Calculated properties

Within PBEsol, ordered In<sub>0.75</sub>Al<sub>0.125</sub>Ga<sub>0.125</sub>N (Cm) is found to have a reciprocal of the direction-averaged inverse hole effective mass of 0.181 m0 and an E<sub>mix</sub> (ref. In<sub>3</sub>GaN<sub>4</sub> and In<sub>3</sub>AlN<sub>4</sub>, both Cm) of 0.446 meV/atom.
Within r2SCAN, the (11-20) surface of CdScInO4 (R3m) (8.7 Å film) is found to have an E<sub>vac</sub> − E<sub>VBM</sub> of 5.6 eV.
beta-lead difluoride(111) (slab thickness = 17.0 Å) was studied in LDA, where its specific surface energy equals 0.3 J/m².
Within optB88-vdW, a neutral Al vacancy (site 1 of 4) in Al4HfZrC5 (R3m) (33-atom cell, from the pure elements) (remark: doubtful: it includes the strain energy of another functional's geometry) is found to have a formation energy E<sub>f</sub> of 5.6 eV.
Within MACE-MPA-0 (machine-learned potential), the (11-20) surface of NaBiS2 (R-3m) (6.0 Å film) is found to have a specific surface energy of 0.6 J/m².
Cu<sub>Zn</sub> (site 1 of 2) in ordered Mg<sub>0.25</sub>Cd<sub>0.25</sub>Zn<sub>0.5</sub>O (Pm) (dopant: Cu, 25%) was studied in PBE, where its total spin magnetic moment of the cell equals 1 Bohr magnetons and its maximum local spin moment equals 0.571 Bohr magnetons.
Within PBE, Al<sub>2</sub>BaSi<sub>2</sub>(010) (Pnma) (slab thickness = 8.5 Å) is found to have an EA of 3.2 eV.
Within PET-OMat-S (machine-learned potential), HfGeW2O10 (Pmm2) is found to have a cell volume per atom of 13 Å³/atom.
Within WC, neutral V<sub>Bi</sub> (next to 3 Sn and 1 Zn) in Bi<sub>2</sub>SnZn (R3m) (28-atom supercell, elemental reference states) (remark: doubtful: it includes the strain energy of another functional's geometry) is found to have a formation energy E<sub>f</sub> of 1.8 eV.
SnPN<sub>3</sub> (Amm2) was studied in PBEsol, where its computed maximum gap around the Fermi energy equals 1.064 eV and its computed E<sub>LUMO</sub> − E<sub>HOMO</sub> equals 1.064 eV.
Zn<sub>Al</sub> (site 4 of 4) in ordered AlSe<sub>0.75</sub>S<sub>0.25</sub> (P3m1) (1 of 16 replaced) was studied in LDA (remark: doubtful: the moment doesn't fit the electron count, so bands are partly filled on this k-mesh), where its total spin magnetic moment of the cell equals 0.881 Bohr magnetons and its maximum local spin moment equals 0.169 Bohr magnetons.
Si<sub>2</sub>Ge<sub>3</sub>C<sub>3</sub> (R3m) was studied in PET-OMat-S (machine-learned potential), where its cell volume per atom equals 14 Å³/atom.
Within PBEsol, the (11-20) surface of CaHgF2I2 (R-3m) (3.9 Å film) is found to have an E<sub>vac</sub> − E<sub>VBM</sub> of 6.5 eV.
Within PBEsol, B<sub>C</sub> in NbC (niobium(IV) carbide) (I4/mmm) ((001)-oriented, in-plane biaxial strain of +1.6%, 1 of 16 sites doped) is found to have a substitution energy of 0.1 eV.
ordered AlAs<sub>0.25</sub>Sb<sub>0.75</sub> (I-42m) was studied in r2SCAN, where its a-axis length equals 6.057 angstrom and its c equals 12.10 angstrom.
ordered ZnS<sub>0.5</sub>Te<sub>0.5</sub> (P3m1) was studied in PBEsol, where its a-axis length equals 4.038 angstrom, its c equals 6.646 angstrom, its volumetric mass density equals 5.138 g/cc, its average nearest-neighbour interatomic distance equals 2.402 angstrom and its minimum interatomic distance equals 2.314 angstrom.
Ti3VO8 (Cm) was studied in mBJ, where its magnetic moment per atom equals 0.1 μB/atom.
PtPd(100) (P4/nmm) (slab thickness = 6.9 Å) was studied in r2SCAN, where its electron work function equals 4.8 eV.
Within PBEsol, B1 lithium chloride(001) (slab thickness = 15.4 Å) is found to have a specific surface energy of 0.2 J/m².
Sr2NbTiO6 (P4/mmm) was studied in r2SCAN, where its density of states N(E) averaged over approximately E<sub>F</sub> ± 0.4 eV equals 0.213 states/eV per atom.
Within PBE, cubic strontium zirconium oxide (Pm-3m) is found to have a cell volume per atom of 14 Å³/atom. As measured, SrZrO3 (Pnma) has a volume of 13.79 Å³/atom (diffraction).
Within PBE+D3(BJ), Pt3S2Se4 (C2/m) is found to have an a-axis length of 6.419 angstrom, a unit-cell parameter b of 11.12 angstrom, a c of 4.809 angstrom, a volumetric mass density of 9.343 g/cc, an average nearest-neighbour interatomic distance of 2.457 angstrom and a conventional-cell β of 90.31 deg.
MnYAs<sub>2</sub>(100) (P4/nmm) (slab thickness = 7.7 Å) was studied in r2SCAN, where its electron work function equals 4.0 eV.
ordered BiSbS<sub>1.5</sub>Te<sub>0.5</sub>Se (Cm) was studied in PET-OMAD-S+D3(BJ) (machine-learned potential), where its cell volume per atom equals 25 Å³/atom.